We ran DFT (PBE) on Ti$_{7}$Cu$_{3}$Al$_{4}$ in #99 (-3% biaxial strain in the (001) plane) and found that its density of electronic states g(E) within roughly 0.4 eV on either side of the Fermi level is 0.956 states/eV per atom, its energy relative to the unstrained structure is 13.53 meV per atom and its half-trace of the in-plane stress tensor (compression negative) is -4.822 GPa.
We ran MACE-MPA-0 (machine-learned potential) on In$_{3}$Au$_{5}$Se$_{4}$ in #12 and found that its bulk modulus B is 25 GPa.
When an ultrathin sheet of SnI$_{2}$ is calculated with HSE06@PBE, the E$_{vac}$ − E$_{VBM}$ is 6.1 eV.
When TiSn$_{2}$HfO$_{8}$ in #2 is calculated with BLYP, the conduction-band effective mass is 1.08 m_e.
We ran DFT (PBEsol) on TiWO$_{5}$ in #107 (at 20 GPa) and found that its calculated minimum direct band gap is 1.022 eV.
We ran DFT (PBE) on Pt$_{3}$Zn$_{3}$Sn$_{2}$ in #6 (+0.8% uniaxial strain along [010]) and found that its a-axis lattice constant is 5.613 Å, its b-axis length is 4.051 Å, its lattice parameter c is 7.097 Å, its ρ is 11.14 g/cm³, its average distance from each atom to its closest neighbor is 2.592 Å and its smallest first-neighbour distance of tin is 2.625 Å.
We ran MACE-MPA-0 (machine-learned potential) on Li$_{8}$SnO$_{6}$ in #185 and found that its shear modulus (VRH average) is 42.57 GPa, its modulus of elasticity (Hill average) is 106.8 GPa, its c$_{11}$ is 127.8 GPa, its c$_{12}$ is 52.40 GPa, its c$_{13}$ is 44.64 GPa and its c$_{33}$ is 115.8 GPa.
Experimentally, unstrained BaB2ZrO6 (R3c) has a volume of 13.07 Å³/atom (diffraction). When BaB$_{2}$ZrO$_{6}$ in #148 (-1% biaxial strain in the (0001) plane) is calculated with PET-OMAD-S+D3(BJ) (machine-learned potential), the mean atomic volume is 13 Å³/atom.
When NbMnCo$_{3}$Cu$_{3}$ in #115 is calculated with DFT (PBEsol), the max. atomic spin moment m$_{s}$ is 3.319 μB.
Measurements on unstrained Ni3Fe (Pm-3m) find a saturation moment per atom of 1.183 μB (magnetic induction). When awaruite (Ni$_{3}$Fe) (+1% uniaxial strain along [001], other dimensions held) is calculated with DFT-LDA, the magnetization M is 1.1 μB per atom.
We ran DFT (PBE) on CoNiAl$_{2}$ in #47 and found that its ρ is 5.986 g/cm³ and its average distance from each atom to its closest neighbor is 2.484 Å.
We ran r2SCAN meta-GGA on WCS in #12 (at 7.5 GPa) and found that its mean atomic volume is 12 Å³/atom.
We ran DFT (PBE) on Pt$_{6}$InSb in #123 and found that its a-axis lattice constant is 4.062 Å, its lattice parameter c is 8.130 Å, its ρ is 17.42 g/cm³ and its average distance from each atom to its closest neighbor is 2.872 Å.
We ran DFT-LDA on Ga2NP in P-6m2 and found that its mean atomic volume is 19 Å³/atom.
When WZ GaAs (-1.2% biaxial strain in the (0001) plane) is calculated with DFT-LDA, the energy relative to the unstrained structure is 3.547 meV per atom and the half-trace of the in-plane stress tensor (compression negative) is -2.196 GPa.
We ran PET-OMat-S (machine-learned potential) on CoRh in #63 (remark: not the ground state) and found that its mean atomic volume is 13 Å³/atom.